[DFT (PBEsol)] ZrCdAg2Se2Te2 in Fmm2: calculated E_g = 0.5 eV
[PBEsol0] ScSeF in C2/m, +0.75% biaxial strain in the (001) plane: calculated E_g = 3.3 eV
[SOGGA11-X] AlGaIn3P5 in R3m: calculated E_g = 3.4 eV
[DSH] tetragonal tungsten(VI) oxide in P4/ncc, +1.5% [110] uniaxial strain: calculated E_g = 2.7 eV [experiment: unstrained WO3 (P21/c): band gap = 2.8 eV (approximate)]
[HISS+SOC] Be2Zn in Fd-3m: calculated E_g = 0.0 eV
[HSE06 hybrid DFT] hexagonal WC in P-6m2, +2.25% shear strain between [0001] and [11-20]: calculated E_g = 0.0 eV [experiment: unstrained WC (P-6m2): band gap = 0 eV (a metal, no gap)]
[r2SCAN meta-GGA] α-tin, -1% isotropic strain within the (111) plane: calculated E_g = 0.0 eV [experiment: unstrained Sn (α (gray tin), Fd-3m): band gap = 0.0 eV (zero-gap)]
[HSE12s] AlB2-type zirconium diboride: calculated E_g = 0.0 eV
[DFT-LDA] Al2GaP3 in P3m1: calculated E_g = 1.4 eV
[HSE06 hybrid DFT] ZnAu2MgCa in F222: calculated E_g = 0.0 eV
[HSE06 hybrid DFT] ThCaLi2Te4 in P2/m: calculated E_g = 1.6 eV
[r2SCAN+D3(BJ)] Bi2S2Te in C2/m: calculated E_g = 1.4 eV
[HISS+SOC] ReTaS3Se in P3m1: calculated E_g = 0.0 eV
[DFT (PBEsol)] Y4Se3STe2 in C2: calculated E_g = 1.3 eV
[r2SCAN0] chalcopyrite magnesium silicon nitride in I-42d, under 5 GPa: calculated E_g = 5.9 eV [experiment: MgSiN2 (Pna21) at ambient pressure: band gap = 5.6 eV (X-ray emission and absorption)]
[HSE06+D3(BJ)] ThZnBr6 in C2/m: calculated E_g = 3.9 eV
[HSE06 hybrid DFT] Na3ReO4 in I-42m: calculated E_g = 3.0 eV
[DFT (PBEsol)] RhVMo2 in P4/mmm: calculated E_g = 0.0 eV
[DD-PBE0] KNa2SbSeS3 in Cm: calculated E_g = 3.7 eV
[revPBE0] CdHgBeTe3 in Imm2: calculated E_g = 2.0 eV
[HSE06 hybrid DFT] tetragonal PdO in P42/mmc, +1% uniaxial strain along [001]: calculated E_g = 0.9 eV [experiment: unstrained PdO (P42/mmc): band gap = 0.8 eV]
[MN12-SX] GaIr3 in P4/mmm: calculated E_g = 0.0 eV
[WC] calcium telluride in P6_3/mmc, pressure: 1.5 GPa, input prototype: NiAs: calculated E_g = 1.4 eV [experiment: CaTe (Fm-3m) at ambient pressure: optical gap = 4.1 eV]
[HSE06 hybrid DFT] CuFr5O2Te in P4/mmm: calculated E_g = 1.5 eV
[GFN1-xTB (tight binding)] Cu2ZnI4 in P-42m: calculated E_g = 2.3 eV [experiment: Cu2ZnI4 (I-42m): band gap = 3.1 eV (film, optical absorption)]
[HSE06 hybrid DFT] CdAgY4 in P4/mmm, using the Y4AgIn cell parameters: calculated E_g = 0.0 eV
[DFT (PBEsol)] SnCdPb2Te4 in R3m, +1% [0001] uniaxial strain (remark: doubtful: the gap is so narrow that the bands may be crossed or inverted): calculated E_g = 0.0 eV
[MN12-SX] Cd5STe4 in R3m, +1.6% uniaxial strain along [1-100], other dimensions held: calculated E_g = 1.0 eV
[rev-vdW-DF2] CuIrHf in Cmcm, -2.25% isotropic strain within the (010) plane: calculated E_g = 0.0 eV
[DFT (PBEsol)] ordered In0.8Ga0.2As in Imm2, -1% [100] uniaxial strain: calculated E_g = 0.0 eV [experiment: In0.8Ga0.2As (alloy, zinc blende, F-43m): band gap = 0.51 eV (film, 300 K, photoluminescence)]
[AM05] AgLiO2 in C2/c: calculated E_g = 1.1 eV
[M08-SO] Ga4CdP4Se in R3m, using the CdGa4As4Se cell parameters: calculated E_g = 3.3 eV